Calculated properties

crystal & space group & case & method & WF [eV] & expt. \\
\hline
Mg2Ni3Zn & P63/mmc & (0001) surface, no spin & r2SCAN meta-GGA & 3.6 & - \\
TiWB₃(170) surface & Cmcm & - & r2SCAN meta-GGA & 4.6 & - \\
NaAgGa₆(112) surface & P4/mmm & - & r2SCAN meta-GGA & 4.2 & - \\
rhombohedral trinickel diselenide(101̄1) surface & - & treated as non-magnetic & r2SCAN meta-GGA & 4.6 & - \\
LiSc₄Ge₄(101) surface & Pnma & - & r2SCAN meta-GGA & 3.8 & - \\
Sr₃CrSe₅(213̄0) surface & P6₃/mcm & - & r2SCAN meta-GGA & 2.9 & - \\
Ba₂TaS₄(110) surface & I4/mmm & - & r2SCAN+rVV10 & 3.7 & - \\
LiNi2Si & Fm-3m & (110) surface, no spin & r2SCAN meta-GGA & 4.0 & - \\
SrPd₃Bi₂(201̄) surface & C2/m & - & r2SCAN+rVV10 & 3.0 & - \\
Ca₃Mg₄In₄(121) surface & Immm & - & r2SCAN meta-GGA & 3.7 & - \\
Zr₅In₃C(112̄2) surface & P6₃/mcm & - & r2SCAN meta-GGA & 3.7 & - \\
TaMn₃(331) surface & Fm3̄m & - & r2SCAN meta-GGA & 4.0 & - \\
Hf₆ON₂(112̄2) surface & P3̄1m & - & r2SCAN meta-GGA & 3.0 & - \\
FeGe3 & P-1 & (10-2) surface & r2SCAN meta-GGA & 4.5 & - \\
Hf₂CuAl₃(022̄1) surface & R3̄m & - & r2SCAN+rVV10 & 4.2 & - \\
SrPd₂Au₄(100) surface & I4/mmm & - & r2SCAN meta-GGA & 4.6 & - \\
Ca₂RuGa₃(112̄0) surface & P6₃/mmc & - & r2SCAN meta-GGA & 3.5 & - \\
Mn₃Al₄(001) surface & Immm & - & r2SCAN meta-GGA & 4.0 & - \\
Mg4AgZn & I422 & (310) surface & r2SCAN meta-GGA & 3.9 & - \\
Ru₂O₅(111̄) surface & C2/c & - & r2SCAN meta-GGA & 6.6 & - \\
Hg8In & C2/m & (010) surface & r2SCAN+rVV10 & 4.3 & - \\
Hf₃Cu₄Si₄(110) surface & Immm & - & r2SCAN meta-GGA & 4.7 & - \\
NiPdTe(100) surface & Pnma & treated as non-magnetic & r2SCAN meta-GGA & 4.6 & - \\
Fe₄RhGe(103) surface & P4/mmm & - & r2SCAN meta-GGA & 4.6 & - \\
ThCo₂Ni₃(201) surface & Cmmm & - & r2SCAN meta-GGA & 4.0 & - \\
CaHg2 & P6/mmm & (11-22) surface & r2SCAN meta-GGA & 3.3 & - \\
Y₅Si₃(101̄2) surface & P6₃/mcm & - & r2SCAN meta-GGA & 3.4 & Y5Si3 (P63/mcm): work function = 3.5 eV \\
Li6Au & Cmcm & (100) surface & DFT (PBEsol) & 3.0 & - \\
zinc-blende thallium phosphide(100) surface & - & - & r2SCAN meta-GGA & 4.2 & - \\
CoBe₄(110) surface & I4/m & treated as non-magnetic & r2SCAN meta-GGA & 3.9 & - \\
CrB-type strontium monosilicide(010) surface & Cmcm & - & r2SCAN+rVV10 & 1.8 & - \\
TaGeH(112̄2) surface & P6̄m2 & - & r2SCAN meta-GGA & 4.5 & - \\